Calculated properties

DFT (PBEsol) run on Pd (palladium) finished: mean atomic volume = 14.6 Å3/atom [experimental value: volume = 14.71 Å³/atom (diffraction)]
MACE-MPA-0 (machine-learned potential) run on CoRuSi4 (space group No. 141) finished: min. optical phonon freq. at Γ (imag. as negative) = 15.00 cm⁻¹
PET-MAD-S 1.6 (machine-learned potential) run on rhombohedral BaTiO3 (space group R3m), -1.5% uniaxial strain along [0001] finished: strain energy = 2.142 meV per atom, uniaxial stress (+ tensile, − compressive) = -3.599 GPa
DFT (PBEsol) run on WMoSe3Te, two-dimensional crystal, +0.75% uniaxial strain along a shortest lattice vector finished: strain energy = 0.539 meV per atom, in-plane uniaxial stress (+ tensile, − compressive) = 0.821 N/m
DFT-LDA run on Cs2Al2SO3 (space group R-3m), -0.75% biaxial strain in the (0001) plane finished: electron band mass = 0.33 m₀
DFT (PBE) run on MnPtNi2 (space group No. 25), -0.8% biaxial strain in the (010) plane finished: net magnetic moment μ = 1.22 μ_B/atom
non-SCC DFTB (tight binding) run on β-silicon nitride (space group No. 176), -1.2% biaxial strain in the (0001) plane finished: min. optical phonon freq. at Γ (imag. as negative) = 121.1 cm⁻¹
DFT (PBE) run on InLiO (space group No. 123) finished: average DOS within approximately ±0.4 eV of the Fermi level = 0.159 states/eV per atom
DFT-LDA run on Co4Ni3Cu (space group Pmmm), at 4 GPa finished: mean atomic volume = 10.0 Å3/atom
HSE06@PBE run on Tl2SnTe3 (space group No. 12) (remark: doubtful: the step to a band edge, which was taken from another method's bands, may not hold here) finished: computed band gap E_g = 0.48 eV
HSE06@PBE run on Ga5AlP4As2 (space group No. 8) finished: computed band gap E_g = 2.11 eV
DFT (PBE) run on GdCo2GeSi (space group I4mm) finished: net magnetic moment μ = 1.42 μ_B/atom
DFT (PBEsol) run on TaNbW2 (space group P2/m) finished: average DOS within approximately ±0.2 eV of the Fermi level = 0.685 states/eV per atom
GW (G0W0@PBEsol) run on MoSSe (space group No. 187), -2.4% uniaxial strain along [1-100], other dimensions held finished: computed band gap E_g = 1.06 eV [experimental value: MoSSe (P3m1): band gap = 1.96 eV (film, 1 layer, 13 K, scanning tunnelling spectroscopy)]
optB88-vdW run on ordered WSe1.5Te0.5 (space group No. 8) finished: mean atomic volume = 23.0 Å3/atom
PBE+U run on CsFeSe2O8 (space group P321) finished: formation energy per atom = -1.44 eV/atom
MACE-MPA-0 (machine-learned potential) run on α-magnesium metal, at 4 GPa finished: mean atomic volume = 20.9 Å3/atom [experimental value: Mg (P63/mmc) at ambient pressure: volume = 23.24 Å³/atom (diffraction)]
PET-OMAD-S (machine-learned potential) run on In2GaBAs4 (space group No. 82) (remark: without LO-TO splitting) finished: highest phonon wavenumber at q = 0 (without LO–TO splitting) = 561 cm⁻¹
WC run on Cd3S2Te (space group No. 119) finished: mean atomic volume = 27.8 Å3/atom
MACE-MPA-0 (machine-learned potential) run on Mg4Ta2Se9 (space group No. 165) finished: isotropic shear modulus μ (Hill approximation) = 15.36 GPa, Young's modulus (Voigt–Reuss–Hill average) = 41.83 GPa, elastic stiffness constant C11 = 79.57 GPa, elastic stiffness constant C12 = 39.27 GPa, elastic stiffness constant C13 = 32.07 GPa, elastic stiffness constant C33 = 85.82 GPa
DFT-LDA run on Ta2Si3C3Sn2 (space group No. 160) finished: average DOS within approximately ±0.2 eV of the Fermi level = 0.546 states/eV per atom
DFT (PBEsol) run on NbMoCSi (space group No. 156), P3m1 order with 14% unlike pairs finished: mean atomic volume = 12.9 Å3/atom
r2SCAN+D3(BJ) run on SrCa2F6 (space group No. 139) (remark: without LO-TO splitting) finished: highest phonon wavenumber at q = 0 (without LO–TO splitting) = 417 cm⁻¹
GFN1-xTB (tight binding) run on Ga3Al2P4As (space group No. 8), +2% uniaxial strain along [001] finished: strain energy = 3.145 meV per atom, uniaxial stress (+ tensile, − compressive) = 2.265 GPa